Within rev-vdW-DF2, Heusler LiPd2Ge is found to have a formation energy of -0.59 eV/atom.

Measurements on Li2WO4 (R-3) find a formation enthalpy of -1604 kJ/mol (trigonal). lithium tungstate-I was studied in PBE+U, where its formation energy equals -2.38 eV/atom.

In experiments on NiCl2 (R-3m), the ordered moment is 2.11 μB (for Ni). Within PBEsol, CdCl2-type nickel chloride is found to have a spin moment of Ni of 1.44 μB.

Experiment gives Sr3(PO4)2 (R-3m) a volume of 12.76 Å³/atom (300 K, diffraction). Within PBE0, alpha-Sr3(PO4)2 (R-3m) is found to have a volume of 12.8 Å³/atom.

Within r2SCAN+rVV10, corrected for spin-orbit coupling, FeSb2O4 (P42/mbc) is found to have a formation energy of -1.41 eV/atom.

Within B3LYP, InAlP2 (I-42d) is found to have a volume of 23.6 Å³/atom.

Experimentally, Hf (P63/mmc) has a bulk modulus of 109 GPa. Within vdW-DF-cx, hcp hafnium (P6_3/mmc, No. 194) is found to have a bulk modulus of 115 GPa.

Within B3LYP, C14 HfAl2 is found to have a formation energy of -0.48 eV/atom.

As measured, LuPO4 (I41/amd) has an optical gap of 8.6 eV (host exciton creation energy). Within r2SCANh, zircon-type lutetium phosphate is found to have a theoretical least direct gap of 7.87 eV.

As measured, CsSnI3 (Pnma) has a volume of 43.59 Å³/atom (300 K, diffraction). delta-cesium tin iodide was studied in vdW-DF-cx, where its volume equals 42.8 Å³/atom.

In the lab, Rh2VSn (I4/mmm) shows a volume of 15.04 Å³/atom (diffraction). Rh2VSn (I4/mmm, No. 139) was studied in AM05, where its volume equals 14.7 Å³/atom.

Na2Ti3O7 (sodium trititanate) (P2_1/m, No. 11) was studied in LDA (remark: the highest of several in any direction), where its LO phonon at Γ equals 958 cm⁻¹.

Measurements on GdAl2 (Fd-3m) find a = 7.9 Å (powder). GdAl2 (Fd-3m, No. 227) was studied in vdW-DF-cx, where its lattice constant a equals 7.858 Å.

Experiment gives KV4O10 (Cmcm) a = 3.678, b = 11.612, c = 18.633 Å (diffraction, on the paper's own axes). Within r2SCAN0, KV4O10 (Cmcm, No. 63) is found to have a lattice constant a of 3.606 Å, a lattice constant b of 11.507 Å and a lattice constant c of 18.817 Å.

Experimentally, V3Si (Pm-3n) has a = 4.712 Å. A15 trivanadium silicide was studied in AM05, where its lattice constant a equals 4.645 Å.

KAg2SbS4 (I-42m, No. 121) was studied in LDA, where its theoretical band gap equals 0.21 eV.

In experiments on ZrW2O8 (P213), the volume is 17.44 Å³/atom (diffraction). alpha-zirconium tungstate was studied in revTPSS, where its volume equals 18.1 Å³/atom.

Measurements on MgB2 (P6/mmm) find a shear modulus of 115.6 GPa (polycrystal, 295 K, resonant ultrasound spectroscopy), a Young's modulus of 272.5 GPa (ceramic, resonant ultrasound spectroscopy) and a Poisson's ratio of 0.181 (ceramic, resonant ultrasound spectroscopy). AlB2-type magnesium diboride (P6/mmm, No. 191) was studied in AM05, where its isotropic shear modulus equals 124 GPa, its isotropic Young's modulus equals 292 GPa, its isotropic Poisson's ratio equals 0.179, its elastic constant C11 equals 432 GPa, its elastic constant C12 equals 60.7 GPa and its elastic constant C13 equals 38.9 GPa.

As measured, Be4Si2O7(OH)2 (Cmc21) has a volume of 8.94 Å³/atom (diffraction). bertrandite Be4Si2O7(OH)2 was studied in BEEF-vdW, where its volume equals 9.3 Å³/atom.

BaSm2Ti4O12 (Pm, No. 6) was studied in r2SCAN+D3 (remark: 4f levels left out), where its theoretical band gap equals 2.68 eV.

When BAs (F-43m) is measured, the highest zone-centre phonon is 697.7 cm⁻¹ (zinc blende, single crystal, Raman spectroscopy). cubic boron arsenide (F-43m, No. 216) was studied in r2SCANh (remark: without LO-TO splitting), where its highest zone-center phonon frequency equals 711 cm-1.

Measurements on Fe3Al2Si4 (Cmcm) find a volume of 12.81 Å³/atom (293 K, diffraction). Fe3Al2Si4 (Cmcm, No. 63) was studied in PBEsol, where its volume equals 12.2 Å³/atom.

Within HSE06, marcasite-type RuAs2 (Pnnm) is found to have a theoretical least direct gap of 1.59 eV.

Experimentally, FeCr2S4 (Fd-3m) has a volume of 17.83 Å³/atom (diffraction). Within PBE, spinel FeCr2S4 (Fd-3m) is found to have a volume of 17.3 Å³/atom.